Computed values

- HfTi₂O₆ (space group Fddd, #70): r2SCAN+rVV10 ΔE_f -3.49 eV per atom
- IrAl₂ (space group I4/mmm, #139): DFT-r2SCAN calculated density 9.63 g/cm³, decomposition energy ΔE_d (compound minus competing phases) 121 meV/atom, cohesive energy of the solid 5.53 eV per atom, total density of states (TDOS) at E_F 0.29 per eV per atom
- scheelite-type TlReO₄: DFT-r2SCAN calculated density 6.89 g/cm³, decomposition energy ΔE_d (compound minus competing phases) -171 meV/atom, cohesive energy of the solid 5.16 eV per atom [observed: TlReO4 (phase not stated): density 6.89 g/cm³]
- Mn₅Ge₄O₁₈ (space group C2/m, #12): DFT-HSE06 calculated minimum direct band gap 3.60 eV
- Ra₄Bi₂RhIrO₁₀ (space group C2, #5): DFT-r2SCAN calculated density 9.51 g/cm³, decomposition energy ΔE_d (compound minus competing phases) 73 meV/atom, cohesive energy of the solid 4.69 eV per atom
- SrGeO3 (space group P-1): DFT-HSE06 calculated minimum direct band gap 5.46 eV, calculated electronic band gap E_g with SOC included 5.38 eV, calculated density 4.24 g/cm³, decomposition energy ΔE_d (compound minus competing phases) 13 meV/atom [observed: SrGeO3 (cubic perovskite, Pm-3m): smallest direct gap 3.5 eV, band gap 2.8 eV; SrGeO3 (triclinic, P-1): density 4.47 g/cm³ (direct density measurement)]
- Y3BiO7 (space group Cmcm): DFT-HSE06 calculated minimum direct band gap 3.34 eV, calculated density 6.48 g/cm³, decomposition energy ΔE_d (compound minus competing phases) 11 meV/atom
- Ge₃Ir₂Te₃ (space group R3̄, #148): r2SCAN+rVV10 calculated density 9.04 g/cm³, cohesive energy of the solid 4.72 eV per atom
- Sr₂ThIr₈PbGe₆Si₂ (space group P4mm, #99): DFT-r2SCAN ΔE_f -0.65 eV per atom
- NiZr₈As₄Te₈ (space group R3̄m, #166): DFT-r2SCAN (remark: the magnetic order is undecided) net magnetic moment μ 0.00 μB/atom
- InAl3N4 (space group Cm), interstitial Cu: the study of a defect (r2SCAN, against HSE06's band edges) mid-gap defect formation energy in the most favourable chemical-potential limit 3.46 eV, interstitial incorporation energy of copper from its elemental phase, with the Fermi level at the centre of the band gap 3.23 eV
- Ba₂AuAs (space group Fm3̄m, #225): DFT-r2SCAN G-modulus 22 GPa, Young's modulus E 56 GPa
- Lu₂Sc₃O₇ (space group C2/m, #12), (203̄)-oriented surface: DFT-PBEsol surface energy per unit area 1.33 J m-2
- Mg₇V₈O₁₅ (space group Immm, #71): DFT-r2SCAN calculated density 4.70 g/cm³, decomposition energy ΔE_d (compound minus competing phases) 34 meV/atom, cohesive energy of the solid 5.63 eV per atom
- Sr₃Th₃F₁₆ (space group P31m, #157): DD-r2SCANH with spin-orbit coupling energy by which the lowest direct gap exceeds the band gap with the DD-r2SCANH functional 0.00 eV
- ZnInGaP4H4 (space group I-4): DFT-HSE06 decomposition energy ΔE_d (compound minus competing phases) 27 meV/atom
- Zn₂SiO₄ phase II: DFT-r2SCAN cell volume per atom 11.3 A^3/atom [observed: Zn2SiO4 (R-3): volume 12.42 Å³/atom (diffraction)]
- Ti₂FeCo (space group Fm3̄m, #225): DFT-r2SCAN incompressibility 150 GPa
- K2Ba3Ag18 (space group R-3m): r2SCAN+rVV10 ⟨γ⟩_Wulff 0.43 J m-2, Wulff area fraction of the main facet family 61 %, Wulff shape flatness 3.1, elongation of the Wulff shape 1, Wulff crystal sphericity 0.74, formation energy E_f of 5 nm NPs 0.023 eV per atom
- Ba₂O (space group Ibam, #72), (110)-oriented surface: r2SCAN+rVV10 work function Φ 2.43 eV
- AgCu₃O₄ (space group P2/m, #10): DFT-r2SCAN calculated density 6.42 g/cm³, decomposition energy ΔE_d (compound minus competing phases) 25 meV/atom, cohesive energy of the solid 3.86 eV per atom, total density of states (TDOS) at E_F 0.25 per eV per atom
- CoPt₈ (space group I4/mmm, #139), (301)-oriented surface, slab: large: RPBE energy of hydrogen adsorption with the revised Perdew–Burke–Ernzerhof (RPBE) functional -0.35 eV, energy of oxygen adsorption with the revised Perdew–Burke–Ernzerhof (RPBE) functional 1.19 eV, RPBE adsorption energy of H relative to that of O -1.54 eV
- Ca₂Os₃Rh (space group P6₃/mmc, #194): DFT-r2SCAN ΔE_f -0.09 eV per atom
- BaNb₇O₉ (space group P4/mmm, #123), (001)-oriented surface: the study of adsorption in BEEF-vdW (on RPBE's structures) standard deviation of the hydrogen adsorption energy over the BEEF-vdW ensemble 0.17 eV, BEEF-vdW ensemble standard deviation of the OH adsorption energy 0.29 eV, BEEF-vdW error estimate for the adsorption energy of H relative to that of OH 0.28 eV
- LiCuO (space group I4/mmm, #139): DFT-PBEsol G-modulus 35 GPa, Young's modulus E 91 GPa
- La₂N₃ (space group Cmcm, #63), (100)-oriented surface: DFT-r2SCAN surface energy per unit area 0.53 J m-2
- YAg₄Sc₃S₈ (space group P3m1, #156), (011̄1)-oriented surface: DFT-r2SCAN surface energy per unit area 0.49 J m-2
- NiThN₂ (space group I4/mcm, #140), neutral N-site vacancy (VN): DFT-r2SCAN vacancy-induced change in total magnetic moment 0.00 Bohr magnetons
- AcB₂C (space group R3̄m, #166): DFT-r2SCAN calculated density 7.70 g/cm³, decomposition energy ΔE_d (compound minus competing phases) 75 meV/atom, cohesive energy of the solid 6.26 eV per atom, total density of states (TDOS) at E_F 0.33 per eV per atom
- BaHfV₂O₈ (space group C2/m, #12), H at an interstitial site (Hᵢ): r2SCAN, against HSE06's band edges donor CTL below the CB minimum 1.02 eV, deepest defect energy level (above the VBM or below the CBM, whichever is closer) 1.02 eV, E_f(H_i⁺) at the VBM referenced to H₂(g) -2.47 eV
- Mg₄Ag₁₁Be (space group Amm2, #38): DFT-r2SCAN incompressibility 88 GPa
- Sn9O14 (space group P2/c), ion: O, by: vacancy, directions: 1: r2SCAN+rVV10 (on a learned potential's structures, which DFT didn't relax again where its forces were small, with any size correction from that potential's own relaxations) (remark: here with no correction for the supercell's size) O vacancy migration barrier along the lowest-energy path 0.34 eV